DFT results

## KZnMnCl5 in C2/c, #15
r²SCAN+U+rVV10 results
average volume per atom: 25.4 Å3/atom

## Sr4BiSbBr2 in P2/m
r²SCAN+rVV10 results
average volume per atom: 36.5 Å3/atom

## KLaP2S6 in P21/c, #14
DFT (r2SCAN) results
average volume per atom: 24.8 Å3/atom
lab value: volume 24.10 Å³/atom (169 K, diffraction)

## C16H18Cs2N4O12V2 in P-1, #2
r²SCAN+rVV10 results
average volume per atom: 10.9 Å3/atom

## Rb2KCdF6 in P21/c, #14
DFT (r2SCAN) results
average volume per atom: 19.0 Å3/atom

## CsVF4 in P2/c, #13
r²SCAN+U results
average volume per atom: 16.6 Å3/atom

## Na2ScZrS4 in P2/m, #10
DFT (r2SCAN) results
average volume per atom: 19.9 Å3/atom

## Y6ZnSi2 in Immm, #71
DFT (r2SCAN) results
average volume per atom: 25.9 Å3/atom

## KEuPd2F8 in I422, #97
DFT (r2SCAN) results
average volume per atom: 14.8 Å3/atom

## Tl5LaS4 in C2/m, #12
r²SCAN+rVV10 results
average volume per atom: 29.3 Å3/atom

## MgPdAg in Cm
DFT (r2SCAN) results
average volume per atom: 16.3 Å3/atom

## Ag8Zn4Ga in C2/m, #12
DFT (r2SCAN) results
average volume per atom: 16.2 Å3/atom